Formula, Space group, System, Theory, Remark, Result, observed
tungsten diarsenide, No. 36, -1.5% [001] uniaxial strain, r²SCAN, -, "DOS within ~0.2 eV of EF 0.185 states/eV per atom; E_strain 2.757 meV per atom; σ (uniaxial, tension positive) -3.399 GPa", -
NiPt2Mo3Si3, No. 156, -, r²SCAN, -, elastic stiffness constant C33 281.7 GPa; elastic stiffness constant C44 44.58 GPa; ν (Hill average) 0.419; polycrystalline longitudinal sound velocity 4.967 km/s; polycrystalline transverse sound velocity 1.857 km/s; θD^el 248.0 K, -
NiCuPt, No. 156, -, r²SCAN, doubtful, magnetic moment per atom 0.29 μ_B/atom, -
AuCl3, P21/c, at 8 GPa, PET-OMat-S+D3(BJ) (machine-learned potential), -, mean atomic volume 20.0 A^3/atom, -
Ag3Rb2FrSb2, No. 166, -, BEEF-vdW, -, bulk elastic modulus 15 GPa, -
AlLuB2O6, No. 148, -, TASK, -, theoretical minimum vertical band gap 7.679 eV, -
SrN6, No. 11, +1.5% [100] uniaxial strain, LAK, -, theoretical minimum vertical band gap 4.340 eV, -
ordered Cd0.2Hg0.2Zn0.6Se, No. 44, (001)-plane biaxial strain: +1%, r²SCAN, -, longest Cd–X distance (X = first-shell neighbor) 2.643 Å; strain perpendicular to the (001) plane -1.302 %, -
Ti2Si2O7, No. 12, "ε = +2.25% along [010], all other strain components zero", LDA, -, magnetic moment per atom 0.15 μ_B/atom, -
ordered IrPdSb0.5As0.5, No. 99, -, HISS, -, theoretical E_gap 0.00 eV, -
Ni2VTe6, No. 12, -, PBEsol+DMFT, -, theoretical E_gap 0.00 eV, -
PdNiTa, No. 59, -, r²SCAN, -, DOS within ~0.4 eV of EF 0.468 states/eV per atom, -
Cu3Ag5, No. 38, -, EAM (force field), -, mean atomic volume 15.5 A^3/atom, -
Ge3Sb2Se2Te4, No. 160, -, r2SCAN+rVV10, -, mean atomic volume 27.9 A^3/atom, -
C10H8Br2F2Sb2Pt, No. 2, -, r2SCAN+D3(BJ), -, mean atomic volume 13.5 A^3/atom, -
ordered Rb0.75K0.25InPH, No. 160, -, r²SCAN, -, me* 0.16 mₑ, -
MnLiRb2H6, No. 164, -, PET-OMat-S (machine-learned potential), -, E_form -0.22 eV/atom, -
Ni9Mn2Hf, No. 123, -1.5% [100] uniaxial strain, r²SCAN, -, mean atomic volume 11.6 A^3/atom, -
Fe4PdCo2, No. 107, -, PBEsol, -, magnetic moment per atom 2.01 μ_B/atom, -
Hf2ZrSnO8, P-42m, -, r²SCAN, -, E_form -3.33 eV/atom, -
Al4FeMn3, No. 123, -1.5% [001] uniaxial strain, PBEsol, -, "E_strain 0.876 meV per atom; σ (uniaxial, tension positive) -1.403 GPa", -
HfSn2S2Se4, Cm, +0.8% uniaxial strain along [010], r2SCAN+D3(BJ), -, "E_strain 0.543 meV per atom; σ (uniaxial, tension positive) 0.897 GPa", -
Ga2Zn4La, No. 65, pressure: 5 GPa, PET-OMat-S (machine-learned potential), -, Hill-averaged shear modulus GH 48.78 GPa; VRH Young's modulus 124.7 GPa; ν (Hill average) 0.278; polycrystalline longitudinal sound velocity 4.646 km/s; polycrystalline transverse sound velocity 2.577 km/s; θD^el 329.6 K, -
ilmenite cadmium metastannate, -, -, HSE06, -, lattice constant a 5.463 Å; length of lattice vector c 15.07 Å; density 7.139 g cm⁻³; mean nearest-neighbour distance 2.082 Å; distance from cadmium to the closest atom in its first coordination shell 2.226 Å; longest Cd–X distance (X = first-shell neighbor) 2.478 Å, "a = 5.453, c = 14.96 Å; CdSnO3 (perovskite type, Pnma): density = 7.615 g/cm³ (X-ray cell volume)"